When rhombohedral Sr<sub>6</sub>Ca<sub>2</sub>N<sub>4</sub>Se [R3m] (+1.6% biaxial strain in the (0001) plane) is calculated with DFT (PBEsol) (remark: without LO-TO splitting), the highest zone-center phonon frequency is 416 cm⁻¹.
We ran DFT (PBEsol) on orthorhombic BeCd<sub>2</sub>S<sub>3</sub> [Cmc2<sub>1</sub>] (remark: without LO-TO splitting) and found that its highest zone-center phonon frequency is 537 cm⁻¹.
We ran DFT (PBEsol) on tetragonal LaRu<sub>2</sub>GeP [I4mm] (+1% biaxial strain in the (001) plane) (remark: without LO-TO splitting) and found that its highest zone-center phonon frequency is 356 cm⁻¹.
When orthorhombic Co<sub>3</sub>Sn<sub>2</sub>Ge<sub>2</sub> [Immm] is calculated with DFT (PBEsol) (remark: without LO-TO splitting), the highest zone-center phonon frequency is 266 cm⁻¹.
We ran MACE-MPA-0 (machine-learned potential) on orthorhombic ZrTi<sub>3</sub>N<sub>2</sub> [Imma] (remark: without LO-TO splitting) and found that its highest zone-center phonon frequency is 593 cm⁻¹.
When orthorhombic Ru<sub>4</sub>NiPdAl<sub>4</sub> [Amm2] (-1.5% uniaxial strain along [001], other dimensions held) is calculated with r2SCAN meta-GGA (remark: without LO-TO splitting), the highest zone-center phonon frequency is 376 cm⁻¹.
When SC16 aluminium arsenide (on the lattice of GaAs) is calculated with r2SCAN meta-GGA (remark: without LO-TO splitting), the highest zone-center phonon frequency is 365 cm⁻¹. As measured, unstrained AlAs (zinc blende, F-43m) has a highest zone-centre phonon of 363 cm⁻¹ (Raman).
When hexagonal trimagnesium dinitride (Mg<sub>3</sub>N<sub>2</sub>) [P6<sub>3</sub>/mmc] (-0.75% biaxial strain in the (0001) plane) is calculated with HSE12 (remark: without LO-TO splitting), the highest zone-center phonon frequency is 698 cm⁻¹.
We ran rVV10 on hexagonal rhenium ditelluride (ReTe<sub>2</sub>) [P6<sub>3</sub>/mmc] (remark: without LO-TO splitting) and found that its highest zone-center phonon frequency is 207 cm⁻¹.
When trigonal Mg<sub>2</sub>Al<sub>2</sub>S<sub>2</sub>Se<sub>3</sub> [P-3m1] is calculated with PBEsol+D3(BJ) (remark: without LO-TO splitting), the highest zone-center phonon frequency is 575 cm⁻¹.
We ran r2SCAN+rVV10 on trigonal ZrMoSe<sub>3</sub>Te [P3m1] (remark: without LO-TO splitting) and found that its highest zone-center phonon frequency is 298 cm⁻¹.
When cubic Rb<sub>2</sub>TlRhF<sub>6</sub> [Fm-3m] is calculated with DFT (PBEsol) (remark: without LO-TO splitting), the highest zone-center phonon frequency is 510 cm⁻¹.